Task: estimate the r2SCAN result for orthorhombic RhPt$_3$Cu$_2$Al$_3$ (space group Pmm2, no. 25).
Answer: V/N 16 A^3/atom

Q: What does PBEsol give for orthorhombic NpBi$_2$ (space group Cmce, no. 64)?
A: The ΔE$_f$ is 0.1 eV atom⁻¹.

Task: estimate the r2SCAN result for Ta7Mo (space group R-3m) (+2.4% uniaxial strain along [1-100]).
Answer: V/N 18 A^3/atom

Task: estimate the AM05 result for rhombohedral silver aluminum sulfide (space group R3m, no. 160).
Answer: V/N 18 A^3/atom
Experiment gives AgAlS2 (P3m1) a volume of 18.14 Å³/atom (diffraction).

Q: What does LAK give for monoclinic Sr$_4$Al$_2$Ge$_2$AsP (space group Pm, no. 6)?
A: The calculated minimum direct band gap is 0.973 eV.

Task: estimate the HISS result for epsilon-cobalt (space group P4$_1$32, no. 213) (-1.2% biaxial strain in the (001) plane).
Answer: calculated band-gap energy 0.0 eV
In experiments on unstrained Co (P63/mmc), the band gap is 0 eV (a metal, no gap).

Q: What does PBEsol give for monoclinic Pb$_3$MoO$_6$ (space group C2/m, no. 12) (-3% biaxial strain in the (001) plane, other dimensions held)?
A: The strong optical absorption onset E$_{onset}$ at 10 μm⁻¹ is 1.747 eV, the spectral reflectance at 589 nm is 35.87 %, the 589 nm refractive index is 3.749, the 589 nm extinction coefficient is 0.912, the 193 nm refractive index is 2.093 and the 193 nm extinction coefficient is 1.411.

Q: What does BEEF-vdW give for MnFe3PdPt5 (space group Pmm2) (remark: not the ground state)?
A: The V/N is 15 A^3/atom.

Task: estimate the r2SCAN result for SrPtPb (space group P213).
Answer: a-axis length 7.120 angstrom, crystal density 9.016 g/cm^3, average distance from each atom to its closest neighbor 2.850 angstrom, shortest bond length from Pt to its first coordination sphere 2.694 angstrom and first-shell Pt bond distance (max.) 2.694 angstrom

Q: What does PBEsol give for LaCuF4 (space group P4/mmm)?
A: The conduction-band effective mass is 0.58 m_e.

Q: What does PBEsol+DMFT give for C15 LaNi$_2$ (space group Fd$\bar{3}$m, no. 227)?
A: The calculated band-gap energy is 0.0 eV.
Measurements on LaNi2 (phase not stated) find a band gap of 0 eV (a metal, no gap).

Q: What does PBEsol give for Tl2FeF5 (space group P4/mmm)?
A: The ΔE$_f$ is -1.9 eV atom⁻¹.

Q: What does PBEsol give for tetragonal CrPd$_{12}$Zn$_3$ (space group P4/mmm, no. 123)?
A: The ΔE$_f$ is -0.2 eV atom⁻¹.

Task: estimate the HSE06 result for triclinic Al$_5$GaSb$_5$As (space group P1, no. 1).
Answer: conduction-band effective mass 0.17 m_e

Q: What does rev-vdW-DF2 give for monoclinic hafnium tetrachloride (space group P2/c, no. 13)?
A: The a-axis length is 6.286 angstrom, the lattice parameter b is 7.355 angstrom, the lattice parameter c is 6.174 angstrom, the crystal density is 3.936 g/cm^3, the average distance from each atom to its closest neighbor is 2.381 angstrom and the lattice angle β of the conventional cell is 108.8 °.
Experiment gives HfCl4 (P2/c) a = 6.327, b = 7.377, c = 6.2 Å (diffraction, on the paper's own axes) and a density of 3.9 g/cm³.

Task: estimate the PBEsol result for Hg2Zn3S2Te3 (space group R3m) (+3% uniaxial strain along [1-100]).
Answer: calculated band-gap energy 0.0 eV